Computed values

ZrTiO4 (Pmma), -1.5% uniaxial strain along [010] by rigid-ion Morse (force field) → average volume per atom 12.9 Å3/atom
GaAlAsSb (I212121) by DFT-LDA → calculated bandgap energy 0.70 eV
PbSnO3 (P4mm) by revPBE → calculated bandgap energy 1.25 eV [observed: PbSnO3 (Fd-3m): band gap 2.8 eV (powder, UV-vis diffuse reflectance)]
BaPbHf2O6 (Pm) by GGA-PBEsol → hole effective mass (harmonic mean over directions) 0.674 m₀
Al2TaNbO8 (I-4) by SevenNet-l3i5 (machine-learned potential) → formation energy from the elements -2.75 eV per atom
MoRu (P4/mmm) by GGA-PBEsol (remark: without LO-TO splitting) → highest phonon wavenumber at q = 0 (without LO–TO splitting) 218 cm^-1
Sc4InGaN6 (Cm) by PET-OMAD-S (machine-learned potential) → wavenumber of the lowest-lying optical phonon at the Brillouin zone centre (negative if imaginary) 107.4 cm^-1
W3ZrSe4Te4 (P3m1) by rev-vdW-DF2 → near-Fermi-level density of states (DOS, window half-width ≈ 0.4 eV) 0.287 states/eV per atom
AgTl2CoF6 (C2/m) by PBE+U → highest spin magnetic moment among all atomic sites 2.520 μ_B
SiGeO4 (P21), -1.5% biaxial strain in the (001) plane by GGA-PBE → cell parameter a 4.965 angstrom, b-axis length 8.408 angstrom, unit-cell parameter c 5.160 angstrom, volumetric mass density 2.897 g/cm³, mean NN distance 1.646 angstrom, minimum first-shell distance around Si 1.614 angstrom
Zr2GeSiO8 (C2) by GGA-PBEsol → average Zr-site bond length (4 nearest neighbors) 1.943 angstrom
HfTiSi2C4 (P3m1), under biaxial strain of -3% in the (0001) plane by GW (G₀W₀@PBE) → calculated bandgap energy 1.39 eV
FeCr2S4 (Fd-3m), +2.4% uniaxial strain along [110] by GGA-PBEsol → calculated bandgap energy 0.00 eV
t-Te, under biaxial strain of +1.5% in the (11-20) plane by PBE+D3(BJ) → wavenumber of the lowest-lying optical phonon at the Brillouin zone centre (negative if imaginary) 76.92 cm^-1
HgMg3S2Se2 (P3m1), under biaxial strain of -1% in the (11-20) plane by MACE-MPA-0 (machine-learned potential) → E_strained − E_unstrained 1.165 meV per atom, direction-averaged in-plane stress σip (positive for tension) -0.707 GPa
Zn2SnGeO6 (R3), at 16 GPa by GGA-PBE → volume change -8.352 %